Calculations on 4H-SiC (+1.5% shear strain between [0001] and [1-100]) with Tersoff (force field) (remark: without LO-TO splitting) yield a maximum zone-center phonon frequency (no LO-TO splitting) of 981 cm-1. In experiments on unstrained SiC (3-layer polytype, F-43m), the highest zone-centre phonon is 795 cm⁻¹ (Raman).

Calculations on Sc₂ZrGaO (#123) with DFT (PBEsol) yield a bulk modulus K of 126 GPa.

With rigid-ion Morse (force field), we obtain for Zn2SiO4 (Pbam) a Voigt–Reuss–Hill shear modulus of 92.56 GPa, an E_VRH of 240.8 GPa, a polycrystalline Poisson's ratio ν (Hill average) of 0.301, a polycrystalline longitudinal sound velocity of 7.509 km s⁻¹, a transverse elastic wave velocity in the polycrystal of 4.007 km s⁻¹ and a θD^el of 636.7 K. In experiments on Zn2SiO4 (willemite, R-3), the Debye temperature is 815 K (298 K, calorimetric, effective value from room-temperature heat capacity).

With HSE06 hybrid DFT, we obtain for Zn₄Si (#121) a V/N of 17.7 Å³ per atom.

With HSE06 hybrid DFT, we obtain for MgNiAgIn (#216) an enthalpy of formation of -0.17 eV per atom.

Calculations on LaNi₂P₂ (#139) with DFT (PBEsol) yield a phonon-limited in-plane resistivity ρab at 300 K of 28.13 micro-ohm cm, a phonon-induced electrical resistivity in the c direction at 300 K of 17.24 micro-ohm cm, an EPC constant λ of 0.336 and a mean free path le of conduction electrons at 300 K of 7.704 nm. As measured, it has a resistivity of 152 μΩ cm (polycrystal, 300 K, four-probe ac).

Calculations on In2GaAlSb3As (P1) (+1% biaxial strain in the (001) plane) with mTASK yield a computed energy gap of 0.89 eV.

Calculations on SrPdH₆ (#166) with DFT (PBEsol) yield a V/N of 9.9 Å³ per atom.

With DFT (PBEsol), we obtain for CsVBr₆ (#12) (remark: doubtful: the gap is so narrow that the bands may be inverted) a hole effective mass mh* harmonically averaged over directions of 0.554 mₑ.

Calculations on Mo₄CoP (#97) with optB88-vdW yield an enthalpy of formation of -0.21 eV per atom.

With DFT (PBEsol), we obtain for BaNiGe (#129) (remark: doubtful) an intraband plasma energy for polarisation parallel to the c axis of 1.689 eV.

Calculations on Au2Si (Fm-3m) with TM yield an enthalpy of formation of 0.05 eV per atom.